First-principles data

GFN1-xTB (tight binding) run on GeSi9 (space group R3m) finished: cell volume per atom = 22.2 Å³ per atom
AM05 run on Ge3C2S2 (space group P3), +3% (0001) biaxial strain finished: electronic DOS in a window of about ±0.4 eV centered on the Fermi energy = 0.172 states/eV per atom
PET-OMat-S (machine-learned potential) run on CsGa7 (space group R-3m), +1% uniaxial strain along [0001] finished: cell volume per atom = 24.2 Å³ per atom [lab value: unstrained CsGa7 (R-3m): volume 22.97 Å³/atom (diffraction)]
PBEsol run on Zr3Si3P8 (space group P-6) finished: electronic DOS in a window of about ±0.4 eV centered on the Fermi energy = 0.364 states/eV per atom
PBEsol run on intermetallic FePdNi (space group Imm2), -3% uniaxial strain parallel to [010] finished: lattice parameter along the a axis = 2.662 Å, lattice parameter b = 3.396 Å, cell length c = 8.107 Å, calculated density = 10.01 g/cm³, mean NN distance = 2.504 Å, smallest first-neighbour distance of iron = 2.461 Å
PBEsol run on Ir2Pd (space group I4/mmm), -1.6% biaxial strain in the (001) plane (remark: doubtful) finished: E_strained − E_unstrained = 11.57 meV/atom
PBE+U run on GdPtGe2 (space group Immm) finished: lattice parameter along the a axis = 4.399 Å, lattice parameter b = 8.808 Å, cell length c = 16.52 Å
PBEsol run on InNbO2S2 (space group P2_1) finished: electron band mass = 0.83 m0
r2SCAN run on paraelectric SBT (space group I4/mmm), -3% biaxial (001) strain at constant perpendicular cell length finished: mean NN distance = 2.081 Å, smallest first-neighbour distance of oxygen = 1.884 Å, longest center-to-vertex distance in the O coordination polyhedron = 2.273 Å
PBEsol run on titania (space group P3_221), using the GeO2 cell parameters finished: lowest optical phonon frequency at Γ (imaginary shown as negative) = 112.3 cm-1
WC run on BaCrSTe (space group Pmm2) finished: formation energy = -1.13 eV per atom
PBEsol run on Ca2SiN2Cl2 (space group C2/m), at a pressure of 2 GPa finished: cell volume per atom = 18.5 Å³ per atom